With r2SCAN, we obtain for a (11-20)-oriented Y3Ca surface (P-6m2) (3.6 Å film) (remark: doubtful: the cells may differ in a second way, such as a distortion that only some of them made, so their differences needn't come from the stated change) a work function of 2.7 eV.

With MGGAC, we obtain for a neutral Zr vacancy in ZrNi3Ge2 (P63/mmc) (36-atom cell) a density of states within about 0.4 eV of the Fermi level of 0.595 states/eV per atom.

Calculations on a (11-20)-oriented AgIrLa2 surface (R-3m) (6.3 Å film) with vdW-DF-cx yield a density of states within about 0.2 eV of the Fermi level of 0.656 states/eV per atom.

With BLYP, we obtain for Rh6ZrGe4 (P-6m2) a density of states within about 0.4 eV of the Fermi level of 0.487 states/eV per atom.

With r2SCAN, we obtain for a neutral Pd interstitial in MgPd7Te2 (I4/mmm) (30-atom cell, from the pure elements) a defect formation energy of 0.2 eV.

Calculations on a (11-20)-oriented Y2SSeH2 surface (P-3m1) (3.8 Å film) with HISS yield a theoretical smallest direct gap of 2.842 eV.

With HSE06, we obtain for a (001)-oriented Au2Y surface (I4/mmm) (8.9 Å film) a work function of 4.7 eV.

With MS-B86bl, we obtain for As substituting for Te (site 2 of 3) in Cd4HgSe2Te3 (Cm) (1 in 9) (remark: doubtful: the moment doesn't fit the electron count, so bands are partly filled on this k-mesh) a net spin moment of the cell of 0.555 μB and a largest spin moment on one atom of 0.066 μB.

Calculations on neutral antisite Pd on the Sc sublattice (14-fold site) in GaAu2PdSc4 (R-3m) (32-atom cell) with PBEsol yield a density of states within about 0.4 eV of the Fermi level of 0.664 states/eV per atom.

With HSE06, we obtain for a Rh-for-Ca substitution in scheelite-type MoCaO4 (1 in 8) a substitution energy of 7.7 eV.

Calculations on Pb substituting for Se (site 2 of 2) in SeO2 (Pmc21) (25% Pb) with QSGW yield a theoretical widest gap near the Fermi level of 2.994 eV and a theoretical gap between filled and empty levels of 2.994 eV.

With r2SCAN, we obtain for IrSn (P-3m1) a lattice constant a of 3.987 Å and a lattice constant c of 5.641 Å.

With rMS-RPBEl, we obtain for Ga3AlAg4S8 (C2) a hole mass (harmonic mean over directions) of 0.642 m_e.

Calculations on neutral antisite Sn on the Pd sublattice in SnPd6Ba2P (R-3m) (30-atom cell, from the pure elements) with PBEsol yield a defect formation energy of 0.8 eV.

Calculations on the (100) surface of Y2Ge3N4O3 (P-421m) (11.7 Å film) with HSEsol yield an electron affinity of 2.8 eV.

Calculations on Se substituting for P (next to 2 Al and 2 B) in GaAl3B2P6 (C2) (1 in 18) with PBEsol (remark: doubtful) yield a substitution energy of 0.5 eV.

Calculations on a neutral missing Mn atom (4-fold site) in Mn3Cr3O8 (C2/m) (28-atom cell, from the pure elements) with HSE06 (remark: not the ground state) yield a defect formation energy of 4.5 eV.

With PET-MAD-S 1.6 (machine-learned potential), we obtain for a neutral missing In atom (6-fold site) in In7Ag4Au (Amm2) (24-atom cell, from the pure elements) a defect formation energy of 0.7 eV.

Calculations on a (001)-oriented Pt4CaGe2 surface (P42/mnm) (5.9 Å film) with r2SCAN yield a surface energy of 1.4 J/m².

Calculations on Ni (R-3m) with PBEsol yield a volume of 10 Å³ per atom. When Ni (Fm-3m) is measured, the volume is 10.94 Å³/atom (diffraction).

With HSE06, we obtain for a Ga-for-Cd substitution (next to 3 S and 1 Se) in Zn3Cd2SSe4 (R3m) (1 in 8) a theoretical widest gap near the Fermi level of 1.345 eV and a theoretical gap between filled and empty levels of 0.000 eV.

Calculations on a neutral native O interstitial in TaInO4 (Pnc2) (24-atom cell, from the pure elements) with LDA (remark: doubtful: it includes the strain energy of another functional's geometry) yield a defect formation energy of 1.2 eV.

Calculations on the neutral H interstitial in NaK3S2O8 (P-3m1) (28-atom cell, from the pure elements) with SCAN (remark: doubtful: it includes the strain energy of another functional's geometry) yield a defect formation energy of 2.6 eV.

With r2SCAN, we obtain for a Fe-for-Ir substitution in NiIrSr (Imma) (1 in 12) a lattice constant a of 5.264 Å, a lattice constant b of 5.392 Å, a lattice constant c of 7.546 Å, a mean distance from the doped site to its 6 nearest neighbours of 2.639 Å and a change in volume per atom of 0.261 %.